Computed values

Calculations on Sr2MnMoO6 in P21/c with r2SCAN+U yield a mean atomic volume of 13 A^3/atom. Experiment gives it a volume of 12.81 Å³/atom (diffraction).